In3Ga3WO12 (space group R3) / revTPSS / formation enthalpy: -1.7 eV per atom
ZnPbSSe (space group Amm2, no. 38) / DFT-LDA / formation enthalpy: -0.4 eV per atom
ordered InP0.625As0.375 (space group Pm, no. 6) / DFT-LDA / formation enthalpy: -0.2 eV per atom
SnSe2O6 (space group P21/c, no. 14) / DFT (PBE) / formation enthalpy: -1.0 eV per atom
SnNbS2Se2 (space group P3m1, no. 156) / r2SCAN meta-GGA (remark: doubtful: it includes the strain energy of another functional's geometry) / formation enthalpy: -0.6 eV per atom
strontium aluminum tantalate (Sr2AlTaO6) (space group P4/mmm, no. 123) / DFT (PBEsol) / formation enthalpy: -3.1 eV per atom
Co3Ag (space group Imm2) / MACE-MPA-0 (machine-learned potential) / formation enthalpy: 0.3 eV per atom
TaNbSe5 (space group Pm) / DFT (PBEsol) (remark: doubtful: it includes the strain energy of another functional's geometry) / formation enthalpy: -0.4 eV per atom
ScNbGa2 (space group Pmmm) / RPBE / formation enthalpy: -0.4 eV per atom
V2Mn2Sr4O9 (space group Fmmm, no. 69) / PBE+U / formation enthalpy: -2.6 eV per atom
Ga2O2Se (space group I4/mmm) / DFT-LDA / formation enthalpy: -1.1 eV per atom
zirconium disulphide (ZrS2) (space group P63/mmc, no. 194) / PBE+D2 (remark: doubtful: it includes the strain energy of another functional's geometry) / formation enthalpy: -1.4 eV per atom; vs measured: ZrS2 (P-3m1): formation enthalpy = -573 kJ/mol (powder, assessed value from the OECD NEA thermochemical review)
NbTaO5 (space group C2/m, no. 12) / DFT (PBE) / formation enthalpy: -2.8 eV per atom
Co2Ni2PbGe (space group P3m1) / DFT (PBEsol) / formation enthalpy: 0.1 eV per atom
zinc tin trioxide (ZnSnO3) (space group R32, no. 155) / PBEsol+D3 (remark: doubtful: it includes the strain energy of another functional's geometry) / formation enthalpy: -1.7 eV per atom
NbSiC2 (space group P-4m2, no. 115) / DFT (PBE) / formation enthalpy: 0.2 eV per atom
dicalcium ruthenate (Ca2RuO4) (space group Cmce, no. 64) / DFT (PBEsol) (remark: doubtful) / formation enthalpy: -2.2 eV per atom
AlPN2 (space group P-6m2, no. 187) / DFT-LDA / formation enthalpy: -0.3 eV per atom
CoBa2Si3 (space group Fddd, no. 70) / DFT (PBE) / formation enthalpy: -0.3 eV per atom
Al6MoNb (space group P-6m2, no. 187) / DFT-LDA / formation enthalpy: -0.2 eV per atom
Fe2AlSi (space group Fm-3m, no. 225) / SevenNet-0 (machine-learned potential) / formation enthalpy: -0.5 eV per atom
Ga2NAs (space group R3m, no. 160) / PET-OMat-S (machine-learned potential) / formation enthalpy: -0.1 eV per atom
IrMo (space group P-6m2, no. 187) / DFT (PBE) / formation enthalpy: -0.2 eV per atom
ordered Si1.5Ge0.5C (space group P3m1, no. 156) / DFT (PBE) / formation enthalpy: 0.1 eV per atom